| Compound | Symmetry | Theory | Remark | Volume [Å³/atom] | observed |
|---|---|---|---|---|---|
| Mg₂SiGeO₆ | C2/m | vdW-DF2 | - | 9 | - |
| CrPd₂Au | P4/mmm | HSE06 | - | 16 | - |
| SrPb₃O₄ | Pm-3m | WC | - | 17 | - |
| LuNiIn₂ | Cmcm | SOGGA | - | 19 | - |
| ZrSe₂ | Fd-3m | GFN1-xTB (tight binding) | - | 26 | - |
| WMoS₃Te | Cm | PET-MAD-S 1.6+D3(BJ) (machine-learned potential) | - | 20 | - |
| SrAuCuGe₂ | I-4m2 | PET-OMat-S (machine-learned potential) | - | 21 | - |
| Ge₃SSeTe | Cm | PBEsol | - | 22 | - |
| Co₃Ga₂ | P4/mmm | r2SCAN | doubtful | 12 | - |
| Sc₃ZrO | Cm | PBEsol | - | 18 | - |
| Nb₂Co₃Zn₂ | R-3m | MACE-MPA-0 (machine-learned potential) | - | 14 | - |
| Ti2Ni2Sn | P42/mnm | MACE-MPA-0 (machine-learned potential) | - | 15 | - |
| HfZr₂Ru₃ | P-3m1 | r2SCAN | - | 17 | - |
| Co4Fe3Ni | P-6m2 | PBEsol | - | 11 | - |
| PtGeSe | Pca2₁ | PET-OMat-S (machine-learned potential) | - | 19 | volume 18.24 Å³/atom (diffraction) |
| Ba3Sr3Mg3ZnHg2N3 | Pmmm | PET-OMat-S (machine-learned potential) | - | 27 | - |
| Mg₅Ga₄Al₄ | I4/m | r2SCAN | - | 19 | - |
| Ga₄AlP₃As₂ | F222 | SG4 | - | 21 | - |
| TaCo₂Al₅ | P2/m | HSE06 | - | 14 | - |
| K2Ag2GeSe4 | Fddd | PET-OMAD-S (machine-learned potential) | - | 27 | - |
| AcCdPO | P4/nmm | r2SCAN | - | 21 | - |
| Ti₃Cu₂Al₄ | C2/m | r2SCAN | - | 15 | - |
| FeCoNi₃Pt₃ | C2/m | r2SCAN+rVV10 | - | 13 | - |
| Ga₄AlPSb₄ | Imm2 | r2SCAN | - | 27 | - |
| Ti3Co2Cu | P-3m1 | EAM (force field) | - | 14 | - |
| Zn₅Pb₃Si₄ | P-43m | TM | - | 21 | - |
| Mg₄IrPtSi₂ | P-6m2 | PET-OMat-S (machine-learned potential) | - | 17 | - |
| L10 VPt | - | MEAM (force field) | - | 14 | volume 14.08 Å³/atom (diffraction) |
| K2VBr6 | C2/m | HSE06 | - | 32 | - |
| Zr₇TaCo₂Ni₂ | Cmm2 | r2SCAN | - | 18 | - |
| SiGe3 | I-42d | r2SCAN | - | 22 | - |
| HfTeSe₄ | C2/m | rVV10 | - | 27 | - |